Simulation summary

compound	space group	case	theory	remark	atomic volume [Å³ per atom]	experimental value
potassium carbide KC	#71	-	MS1	-	27	KC (C2/m): volume = 32.07 Å³/atom (diffraction)
BaMgC2O6	R-3	-	DFT (LDA)	-	12	BaMgC2O6 (R32): volume = 12.21 Å³/atom (diffraction)
copper scandium oxide CuScO$_2$	#12	-	rigid-ion Morse (force field)	-	13	CuScO2 (P63/mmc): volume = 12.79 Å³/atom (250 K, diffraction)
VMoS$_2$Se$_2$	#156	under an applied pressure of 3 GPa	HSE06+D3(BJ)	-	17	-
4H-SiC	-	under an applied pressure of 10 GPa	MS0	-	10	SiC (R3m) at ambient pressure: volume = 10.33 Å³/atom (diffraction)
CuGaO2	Pna21	-	MACE-MPA-0 (machine-learned potential)	-	12	volume = 11.90 Å³/atom (293 K, diffraction)
CuAl2Ga3O8	R3m	-	DFT-HSE06	-	10	-
Na2NiPd2	C2/m	-	HISS	doubtful	20	-
In$_2$NSb	#26	-	r2SCAN-L	-	24	-
CuAsTe	Pnma	-	DFT-r2SCAN	-	25	-
tantalum niobium nitride TaNbN$_2$	#36	-	PET-OMAD-S (machine-learned potential)	-	11	-
PbAg$_2$GeS$_2$Se$_2$	#5	-	DFT (LDA)	-	23	-
AlGa$_3$SbAs$_3$	#6	-	DFT-PBEsol	-	24	-
CaAuAs	P-6m2	-	DFT-PBEsol	-	22	-
cadmium zinc sulfide Cd$_3$ZnS$_4$	#215	under an applied pressure of 6 GPa	AM05	-	22	-
In2Al2PSb2As	Pmm2	-	r2SCAN+D4	-	28	-